{"formula": "lacunar spinel V4GaSe8", "sg": "F-43m", "xc": "GGA-PBEsol", "ΔE_f [eV per atom]": -0.75}
{"formula": "Sn3GeSi3", "sg": "Cm, #8", "xc": "PET-OMAD-S (machine-learned potential)", "remark": "without LO-TO splitting", "highest phonon wavenumber at q = 0 (without LO–TO splitting) [cm⁻¹]": 453}
{"formula": "NiAg", "sg": "R-3m", "xc": "GGA-PBE", "DOS within ~0.2 eV of E_F [states/eV per atom]": 1.068, "mean Fermi velocity ⟨v_F⟩ [10⁵ m/s]": 3.112, "maximum spin magnetic moment on a single atom [Bohr magnetons]": 0.406}
{"formula": "Ga5PAs4", "sg": "Cm", "xc": "MACE-MPA-0 (machine-learned potential)", "ΔE_f [eV per atom]": -0.37}
{"formula": "indium(III) oxide", "sg": "R3m, #160", "experimental value": "In2O3 (Ia-3): formation enthalpy -930.9 kJ/mol (298 K)", "xc": "GGA-PBE", "ΔE_f [eV per atom]": -1.47}
{"formula": "α-Ga4GeO8", "sg": "C2/m, #12", "case": "+2% biaxial strain in the (010) plane", "xc": "PBE+D3", "remark": "doubtful", "directional harmonic mean hole mass ⟨1/m_h*⟩⁻¹ [m0]": 3.079}
{"formula": "OsSb2", "sg": "Pnnm", "xc": "GGA-PBEsol", "theoretical E_g (direct) [eV]": 0.777}
{"formula": "TaMoCN", "sg": "R3m, #160", "xc": "r²SCAN", "DOS within ~0.2 eV of E_F [states/eV per atom]": 0.334, "mean Fermi velocity ⟨v_F⟩ [10⁵ m/s]": 5.993}
{"formula": "thortveitite-type Mg2As2O7", "sg": "C2/m", "case": "-3% biaxial strain in the (010) plane", "experimental value": "Mg2As2O7 (C2/m): a = 6.567, b = 8.524, c = 4.739 Å (X-ray diffraction, on the paper's own axes); unstrained Mg2As2O7 (thortveitite type, C2/m): density 3.982 g/cm³ (directly measured density)", "xc": "GGA-PBE", "unit-cell edge length a [Å]": 6.448, "unit cell dimension b [Å]": 8.933, "c-axis lattice parameter [Å]": 4.685, "volumetric mass density [g cm⁻³]": 3.930, "average nearest-neighbor distance ⟨d_NN⟩ [Å]": 1.764, "shortest O–neighbor distance in the first coordination shell [Å]": 1.691}
{"formula": "Ta8CN7", "sg": "Pm", "case": "-3% uniaxial strain along [100]", "xc": "PET-MAD-S 1.6 (machine-learned potential)", "E_strained − E_unstrained [meV per atom]": 8.339, "uniaxial stress (tension positive) [GPa]": -5.897}
{"formula": "GeSi7C8", "sg": "P3m1", "xc": "GFN1-xTB (tight binding)", "lowest zone-center optical phonon frequency (negative if imaginary) [cm⁻¹]": 83.06}
{"formula": "InScO3", "sg": "P3m1, #156", "xc": "GGA-PBEsol", "elastic constant C33 [GPa]": 170.8, "elastic constant C44 [GPa]": 73.69, "Hill-averaged Poisson ratio": 0.377, "longitudinal acoustic velocity (polycrystalline average) [km/s]": 5.925, "transverse sound velocity v_t of the polycrystalline aggregate [km/s]": 2.636, "elastic Debye temperature θ_D [K]": 389.9}